Calculated properties

La2RuCuC in P4/mmm by HISS -> average DOS within approximately ±0.2 eV of the Fermi level 0.392 states/eV per atom
Ti$_2$VSi$_3$ in Amm2, No. 38, -0.8% (100) biaxial strain by WC -> average DOS within approximately ±0.2 eV of the Fermi level 0.631 states/eV per atom
TaWPt6 in P-6m2 by HSE06 -> average DOS within approximately ±0.2 eV of the Fermi level 0.288 states/eV per atom
Ni5GeGa in P4/mmm by r2SCAN -> average DOS within approximately ±0.2 eV of the Fermi level 0.902 states/eV per atom
Y3PtGa3Si2 in P-62m by HSEsol -> average DOS within approximately ±0.2 eV of the Fermi level 0.345 states/eV per atom
iridium monosilicide in P2$_1$/c, No. 14 by PBEsol -> average DOS within approximately ±0.2 eV of the Fermi level 0.091 states/eV per atom
YIrAl$_4$Si$_2$ in P4/mmm, No. 123 by HSE06 -> average DOS within approximately ±0.2 eV of the Fermi level 0.200 states/eV per atom
MoPd$_2$ in I4/mmm, No. 139, using the TaPd$_2$ cell parameters by SCAN -> average DOS within approximately ±0.2 eV of the Fermi level 0.885 states/eV per atom, mean Fermi velocity ⟨v$_F$⟩ 1.952 10⁵ m/s
rutile TaO2 in P42/mnm by PBEsol -> average DOS within approximately ±0.2 eV of the Fermi level 0.406 states/eV per atom
SnGe in P-3m1, at 4 GPa by HSE06 -> average DOS within approximately ±0.2 eV of the Fermi level 0.145 states/eV per atom
WCo2Ni in P4/mmm, on the lattice of TiCo2Ni by LDA -> average DOS within approximately ±0.2 eV of the Fermi level 0.653 states/eV per atom, mean Fermi velocity ⟨v$_F$⟩ 2.334 10⁵ m/s, largest atomic spin magnetic moment 0.000 Bohr magnetons
half-Heusler ErPtBi, +2% (001) biaxial strain by HSE06 -> average DOS within approximately ±0.2 eV of the Fermi level 0.024 states/eV per atom, spin polarization around the Fermi energy -3.06 %, largest atomic spin magnetic moment 2.985 Bohr magnetons
Zn2Al3 in R-3m by LDA -> average DOS within approximately ±0.2 eV of the Fermi level 0.338 states/eV per atom
CrMoNi8 in P4/m by r2SCAN -> average DOS within approximately ±0.2 eV of the Fermi level 1.110 states/eV per atom
LaMgNi$_2$Ga$_2$ in P$\bar{3}$m1, No. 164 by r2SCAN -> average DOS within approximately ±0.2 eV of the Fermi level 0.569 states/eV per atom
W in Im-3m by PBEsol -> average DOS within approximately ±0.2 eV of the Fermi level 0.461 states/eV per atom, mean Fermi velocity ⟨v$_F$⟩ 8.213 10⁵ m/s, intraband plasma frequency ω$_p$ (isotropic average) 7.790 eV, direction-averaged ρλ 7.889 10⁻¹⁶ Ω m²; vs lab value: plasma energy 6.41 eV (Drude fit by eye to infrared optical constants); W (Im-3m): product of resistivity and mean free path 10.1 10⁻¹⁶ Ω m² (film, by Fuchs' model, Fuchs-Sondheimer fit of resistivity against thickness)
SrAu$_2$ in Fd$\bar{3}$m, No. 227, using the SrPd$_2$ cell parameters by optB86b-vdW -> average DOS within approximately ±0.2 eV of the Fermi level 0.581 states/eV per atom
γ''-NbNi3 in I4/mmm by PBEsol -> average DOS within approximately ±0.2 eV of the Fermi level 0.417 states/eV per atom, mean Fermi velocity ⟨v$_F$⟩ 4.032 10⁵ m/s
Y$_3$Fe$_2$Zn in P4/mmm, No. 123 by LDA -> average DOS within approximately ±0.2 eV of the Fermi level 1.335 states/eV per atom, spin polarization around the Fermi energy -45.65 %, largest atomic spin magnetic moment 2.097 Bohr magnetons
L10 NiFe in P4/mmm, No. 123, +0.5% (110) biaxial strain by LDA+SOC -> average DOS within approximately ±0.2 eV of the Fermi level 0.732 states/eV per atom, largest atomic spin magnetic moment 2.511 Bohr magnetons, highest atom-resolved orbital moment m$_L$ in absolute value 0.057 Bohr magnetons; vs lab value: unstrained Fe0.5Ni0.5 (alloy, Fm-3m): ordered moment 2.54 μB (single crystal, for Fe, 300 K, disordered, neutron scattering)
Z-phase NbCrN, under uniaxial strain of +2% in the [001] direction, other dimensions fixed by r2SCAN -> average DOS within approximately ±0.2 eV of the Fermi level 0.361 states/eV per atom, strain energy 6.516 meV/atom, uniaxial stress (tension positive) 8.949 GPa
SrCa2AgN in P4/mmm by LDA -> average DOS within approximately ±0.2 eV of the Fermi level 0.574 states/eV per atom, intraband plasma frequency ω$_p$ (isotropic average) 3.238 eV, basal-plane Drude plasma energy ħω_p 3.242 eV, intraband plasma energy for polarisation parallel to the c axis 3.228 eV, direction-averaged ρλ 22.36 10⁻¹⁶ Ω m², product of resistivity and electron mean free path in the ab plane 22.53 10⁻¹⁶ Ω m²
MoZn$_7$ in Fm$\bar{3}$m, No. 225 by r2SCAN -> average DOS within approximately ±0.2 eV of the Fermi level 0.275 states/eV per atom
InGa2Zn in P4/mmm by HSE06 (remark: doubtful: it relaxed to a cell whose proportions differ from the given one's by over 8%) -> average DOS within approximately ±0.2 eV of the Fermi level 0.317 states/eV per atom, mean Fermi velocity ⟨v$_F$⟩ 13.56 10⁵ m/s, c$_{11}$ 56.89 GPa, c$_{12}$ 44.85 GPa, c$_{13}$ 44.59 GPa, c$_{33}$ 53.99 GPa